Computed values

DFT (r2SCAN) run on CaAg (space group Pm-3m) finished: formation enthalpy = -0.28 eV/atom; vs observed: CaAg (alpha-TlI type, Cmcm): formation enthalpy = -56 kJ/mol (solution calorimetry)
DFT (r2SCAN) run on Fe2TiO5 (space group P-1) finished: total magnetic moment per atom = 0.00 μB/atom
r2SCAN, for its lowest face run on Y2N (space group R-3m) finished: specific surface energy = 0.95 J/m^2, ionization potential of the surface = 3.79 eV
DFT (r2SCAN) run on Ga2SbP (112) (space group P-4m2) finished: ionization potential (IP) = 4.95 eV